crystal, symmetry, system, theory, V/N [Å³ per atom], experiment
Si7C4Ge3, Imm2, +1.5% biaxial strain in the (001) plane, DFT (PBEsol), 14.3, -
SnPbGe2P2As2, Cm, -, r2SCAN meta-GGA, 22.0, -
Al2BP3, "I-4m2, tetragonal", -, PET-OMAD-S (machine-learned potential), 17.2, -
MgZnTe2, "P4/mmm, tetragonal", -, optB88-vdW, 25.4, -
RhNiAl2, "P4/mmm, tetragonal", uniaxial strain ε = +1.2% along [001], MACE-MPA-0 (machine-learned potential), 12.9, -
WS2, "P6_3/mmc, hexagonal", +2.4% biaxial strain parallel to (0001), PBE+D3(BJ), 18.1, unstrained WS2 (P63/mmc): volume 17.68 Å³/atom (diffraction)
GeBi2Sb2Te7, "P-3m1, trigonal", +0.5% biaxial strain parallel to (0001), rev-vdW-DF2, 32.5, -
CdGeNSb, "P3m1, trigonal", -, PET-OMat-S (machine-learned potential), 22.9, -
Pb2ZrTiO6, Pmm2, -, DFT (PBE), 14.3, -
beta-Ge3N4, "P6_3/m, hexagonal", initial symmetry P63/m, PET-MAD-S 1.6+D3(BJ) (machine-learned potential), 12.2, -
ZrSi5C6, "P3m1, trigonal", -, PET-OMat-S (machine-learned potential), 11.5, -
Ti2TaMoSi4, "Pmm2, orthorhombic", -, DFT (PBE), 15.1, -
LiFeP, "P4/nmm, tetragonal", uniaxial strain ε = +4.5% along [110], PET-OMAD-S (machine-learned potential), 13.2, -
MgZnW2O8, P2, -, DFT (PBE), 11.4, -
InMnO3, P63/mmc, -, DFT (PBE), 12.0, -
Si, Pm-3m, -2% biaxial strain in the (111) plane, PET-OMAD-S (machine-learned potential), 15.6, "unstrained Si (Fd-3m): volume 20.02 Å³/atom (300 K, diffraction)"